Computed values

* scheelite-type KO4I (001), 13.0 Å thick film: LDA CBM depth below vacuum 5.3 eV
* ordered MoS0.75Te1.25 [#156], neutral hydrogen in an interstitial position, periodic cell with 36 atoms: rev-vdW-DF2 maximum host-atom displacement Δr_max 0.078 Å
* Y3C2I [#164], neutral vacancy on the yttrium sublattice (6-fold site), 24-site supercell, all Δμ = 0 relative to the elemental phases: r2SCAN formation energy 7.7 eV
* ordered Sc0.8In0.2N [#12]: r2SCAN heat of formation -1.7 eV per atom
* PtPdSe2S2 [#7], two-dimensional structure, 2 layers thick: HSE06@PBE theoretical electronic band gap 1.7 eV
* ordered Ba0.5Sr0.5Al4 [#12]: PBE theoretical electronic band gap 0.0 eV
* BaCd2CSe [#156], iodine dopant on a selenium site, at a (0001) biaxial strain of -1% (ordered structure's axes), site fraction 1/6: HSE06 theoretical max. energy gap near E_F 0.320 eV, theoretical highest occupied to lowest unoccupied eigenvalue gap 0.000 eV
* TiPN3 [#38], neutral lithium in an interstitial position, periodic cell with 30 atoms: PBEsol maximum host-atom displacement Δr_max 0.176 Å
* SnPt2Se6 [#148]: PBE near-Fermi-level density of states (DOS, window half-width ≈ 0.4 eV) 0.178 states/eV per atom
* WMo2VS3O5 [Cm]: PBE+D3(BJ) (remark: doubtful) near-Fermi-level density of states (DOS, window half-width ≈ 0.4 eV) 0.190 states/eV per atom
* Ca2Mg3In [#166], cadmium dopant on a magnesium site, substituted fraction x = 1/12: PBEsol substitutional energy -0.4 eV
* Ga3AsSb2 [P3m1], (11-20) surface, 4.2 Å film: PBE+D3 (remark: doubtful: it includes the strain energy of another functional's geometry) surface energy σ 0.5 J m⁻²
* Sn3S5Se [P3m1], As substituting for S (site 2 of 5), 1 in 20: PBE+D3(BJ) substitutional energy 2.0 eV
* Zr2VZn3 [#166]: PET-OMat-S (machine-learned potential) aggregate shear-wave velocity V_S 2.346 km/s, Debye temperature from elastic constants 304.4 K
* Al2Cu [#10]: EAM (force field) atomic volume 15 A^3/atom [measured: Al2Cu (I4/mcm): volume 14.96 Å³/atom (diffraction)]
* PbZnTe2 [#186], two-dimensional structure, 2 layers thick: PBE+D3(BJ) theoretical lowest direct bandgap 1.241 eV